According to LDA, 3R-TaS2 (R3m) has a cell volume per atom of 18 Å^3/atom. Experiment gives TaS2 (Fmm2) a volume of 35.06 Å³/atom (diffraction).
At the r2SCAN level, NbTaC2 (No. 123) (using the ZrTaC2 cell parameters) shows a Debye temperature from elastic constants of 610.5 K.
According to GLLB-SC, Ge2SeTe (No. 166) (under 1.5 GPa) has a calculated minimum direct band gap of 0.524 eV.
According to PBEsol, ScBa2TaO6 (No. 25) has a calculated band gap of 1.4 eV. In experiments on ScBa2TaO6 (Fm-3m), the band gap is 4.66 eV (powder, diffuse reflectance).
At the r2SCAN level, vacancy-ordered double perovskite Cs2PtI6 shows a cell volume per atom of 43 Å^3/atom. In the lab, it shows a volume of 38.59 Å³/atom (diffraction).
According to LDA, NaFeO2 (No. 166) (uniaxial [0001] strain of +0.8%) has an average transverse strain of -0.175 %.
At the LDA level, Al7P3As2Sb2 (No. 160) shows a calculated minimum direct band gap of 0.593 eV.
At the HSE06@PBE level, a 2D slab of Hf3Se5Te (uniaxial ε = -0.8% along the shortest lattice translation) shows a calculated band gap of 1.1 eV.